First-principles data

formula; space group; system; method; calculated band gap [eV]; experiment
AuBiO2; -; (001) film, about 12 Å thick (on the ordered crystal's own axes), with As for the outermost Bi; HISS; 2.42; -
scheelite-type ZrGeO4 (101); -; film 4.4 angstroms in thickness; LDA; 3.09; -
NbAuAl; P-6m2; (11-20) surface, 8.7 Å film; HSE12s; 0.00; -
MgAgAs-type TiPtGe; -; -; evGW0@r2SCAN; 1.46; -
Sc-Ti-Ir compound ScTiIr; Pnma; -; r2SCAN-L; 0.00; -
Fe8Pt4NiPd; Amm2; -; r²SCAN; 0.00; -
HfSbS4; C2/m; sheet, 2 layers; rev-vdW-DF2; 0.00; -
InGa2PSb2; Cm; (010) surface, 8.5 Å film; HSE; 1.47; -
Rh-Ga compound Rh3Ga; -; slab cut parallel to the (111) plane, ~13 Å thick, outermost Ga replaced by Al; HSE12s; 0.00; -
Ba2CdB2O6; -; slab cut parallel to the (100) plane, ~8 Å thick, outermost Ba replaced by Pb; HSE12s; 3.95; -
Y2Cu2Ga; Cmmm; (110) surface, 11.6 Å film; GGA-PBEsol; 0.00; -
Cd2OSe (110); I-42d; film 3.9 angstroms in thickness; HSE; 2.89; -
NaBa2Sr2Ta3O12; Fmmm; -; HSE; 4.62; -
Ca-Mg compound Ca4Mg; I4/m; (110)-oriented surface, film 13.6 angstroms in thickness; GGA-PBEsol; 0.00; -
Ba5SrS4O2; C2/m; -; PBE0-1/3+SOC; 4.34; -
strontium molybdenum tungsten sulfide (Sr2MoW3S12); C2; -; r²SCAN; 0.70; -
lanthanum palladium zinc silicide (LaPdZn2Si); Imm2; -; HISS; 0.00; -
platinum nickel silicide (PtNiSi); P4/nmm; -; HSE; 0.00; PtNiSi (P-62m): band gap 0 eV (metallic, no gap)
Cs2Zn2STe2; C2/m; -; HISS+SOC; 2.45; -
Co-Ni-Cu compound CoNiCu6; P3m1; (11-20)-oriented surface, film 5.0 angstroms in thickness; GGA-PBEsol; 0.00; -
anticotunnite Mg2Si (001); -; film 16.0 angstroms in thickness; HSE; 0.00; bulk Mg2Si (Fm-3m): band gap 0.77 eV (extrapolated to 0 K)
iridium gallium germanide (IrGaGe2); Cmcm; (110)-oriented surface, film 10.7 angstroms in thickness; vdW-DF3-opt2; 0.00; -
barium tin chloride (Ba3SnCl2); -; slab cut parallel to the (010) plane, about 10 Å thick, orientation given in the ordered crystal's axes, with lead in place of the outermost barium; BLYP; 0.00; -
ordered GaP0.5As0.5; Pca21; -; HSE; 0.46; GaP0.5As0.5 (alloy, F-43m): band gap 2.05 eV